First-principles data

NiFeMn in P3m1
functional: GGA-PBEsol
volume: 10.2 Å³ per atom

MoW2S6 in Cm
functional: SevenNet-0+D3(BJ) (machine-learned potential)
volume: 17.3 Å³ per atom

GeWO5 in Cm
functional: GGA-PBEsol
volume: 11.6 Å³ per atom

MoTaC2 in Imm2
functional: PET-OMAD-S (machine-learned potential)
volume: 10.7 Å³ per atom

α-Ti in P63/mmc
functional: GGA-PBE
volume: 17.3 Å³ per atom
measured: volume 17.64 Å³/atom (diffraction)

NiPd2IrGe2 in P-4m2
functional: SevenNet-0 (machine-learned potential)
volume: 14.9 Å³ per atom

WSO2 in P4/mmm
functional: GGA-PBEsol
volume: 17.0 Å³ per atom

elemental tin in I41/amd
functional: GFN1-xTB (tight binding)
volume: 34.4 Å³ per atom
measured: Sn (I4/mmm): volume 29.51 Å³/atom (diffraction)

RhIrO4 in Cmmm
functional: MACE-MPA-0 (machine-learned potential)
volume: 11.0 Å³ per atom

iron diboride in Pnma
functional: MACE-MPA-0 (machine-learned potential)
volume: 7.1 Å³ per atom
measured: FeB2 (P6/mmm): volume 8.12 Å³/atom (diffraction)

ordered Si0.5Ge0.5 in Pm
functional: GGA-PBE
volume: 22.1 Å³ per atom

Zn3CdTe2Se2 in Fmm2
functional: PET-MAD-S 1.6 (machine-learned potential)
volume: 27.0 Å³ per atom

AuCeSb2 in P4/nmm
functional: PET-OMat-S (machine-learned potential)
volume: 25.1 Å³ per atom

Al4Sb2AsP in P-42m
functional: PET-OMat-S (machine-learned potential)
volume: 26.0 Å³ per atom

TiPdSi2 in Pmn21
functional: PET-OMAD-S (machine-learned potential)
volume: 14.1 Å³ per atom

zinc-blende aluminum monophosphide
functional: GGA-PBEsol
volume: 20.5 Å³ per atom

strontium zirconium trioxide in Pnma
functional: MACE-MPA-0 (machine-learned potential)
volume: 14.4 Å³ per atom
measured: volume 13.79 Å³/atom (diffraction)

Cu2BaAs2 in I4/mmm
functional: GGA-PBEsol
volume: 19.8 Å³ per atom

Pt2SrBaSb6 in Amm2
functional: GGA-PBE
volume: 28.2 Å³ per atom

AlN in F-43m
functional: LAK
volume: 10.5 Å³ per atom
measured: AlN (P63mc): volume 10.43 Å³/atom (diffraction)

GeSi2N4 in P21/m
functional: GGA-PBEsol
volume: 11.2 Å³ per atom

Mn2CaPAs in P3m1
functional: LDA
volume: 16.4 Å³ per atom

WMo in Cmmm
functional: GGA-PBE
volume: 16.0 Å³ per atom

LuLaNa2O4 in I-4m2
functional: MACE-MPA-0 (machine-learned potential)
volume: 14.8 Å³ per atom